First-principles data

Pb2FeNbO6 [P4/mmm], +0.8% biaxial strain in the (001) plane
functional: DFT-r2SCAN
net magnetic moment μ: 0.49 μ_B/atom

Co2Pt2PdNi [C2/m], +1% biaxial strain in the (001) plane
functional: DFT-PBE
net magnetic moment μ: 0.93 μ_B/atom

Co5La [P6/mmm], fixed LaPt5 cell
functional: DFT-PBEsol
net magnetic moment μ: 1.32 μ_B/atom
lab value: unstrained Co5La (phase not stated): saturation moment per atom 1.18 μB (4.2 K)

NbVO4 [P-421m], -2.4% isotropic strain within the (110) plane
functional: DFT-PBEsol
net magnetic moment μ: 0.33 μ_B/atom

Ga3Nd [Pm-3m]
functional: r2SCAN+rVV10
net magnetic moment μ: 0.00 μ_B/atom

Cr2Sb2Fe2O9 [P21/c]
functional: DFT-r2SCAN
net magnetic moment μ: 0.00 μ_B/atom

Pt2Mn5Re [P4/mmm]
functional: DFT-PBEsol
net magnetic moment μ: 0.42 μ_B/atom

CrGe2S3 [Immm]
functional: r2SCAN+rVV10
net magnetic moment μ: 0.67 μ_B/atom

MnAl2B6 [R-3m]
functional: DFT-r2SCAN
net magnetic moment μ: 0.34 μ_B/atom

HfZr2VO8 [Amm2]
functional: WC
net magnetic moment μ: 0.08 μ_B/atom

VHfS2Se2, sheet
functional: revPBE
net magnetic moment μ: 0.18 μ_B/atom

NiPdRhFe [Pmmm]
functional: DFT-PBE
net magnetic moment μ: 1.17 μ_B/atom

Mn5Ba5O14 [P-3m1]
functional: DFT-r2SCAN
net magnetic moment μ: 0.71 μ_B/atom

Cu2PtCo [Pmmm]
functional: WC
net magnetic moment μ: 0.51 μ_B/atom

PbAgNiFe [P4mm]
functional: DFT-PBEsol
net magnetic moment μ: 0.77 μ_B/atom

SnMn2FeO6 [R3]
functional: r2SCAN+rVV10
remark: not the ground state
net magnetic moment μ: 1.29 μ_B/atom

CoFeMn2V2Ti2 [P4mm], under uniaxial strain of +2% in the [001] direction
functional: AM05
net magnetic moment μ: 0.06 μ_B/atom

Ni7Co2Fe3 [Amm2], under uniaxial strain of +2% in the [001] direction
functional: DFT-PBEsol
net magnetic moment μ: 1.30 μ_B/atom

FeCo [C2/c]
functional: DFT (LDA)
net magnetic moment μ: 2.25 μ_B/atom
lab value: FeCo (phase not stated): saturation moment per atom 2.4 μB (293 K)

MoLa2N2O2 [P-6m2]
functional: RPBE
net magnetic moment μ: 0.16 μ_B/atom

Ba3Ru2O7 [I4/mmm], -2% uniaxial strain along [001]
functional: DFT-PBEsol
remark: doubtful
net magnetic moment μ: 0.28 μ_B/atom

Cu2Co [P-3m1]
functional: DFT-r2SCAN
net magnetic moment μ: 0.60 μ_B/atom

L10 FePt
functional: optB86b-vdW
remark: not the ground state
net magnetic moment μ: 0.00 μ_B/atom
lab value: net moment 1.7 μB/atom

FeInO3 [P63/mmc], +3.6% [0001]/[11-20] shear strain
functional: SCAN
net magnetic moment μ: 0.96 μ_B/atom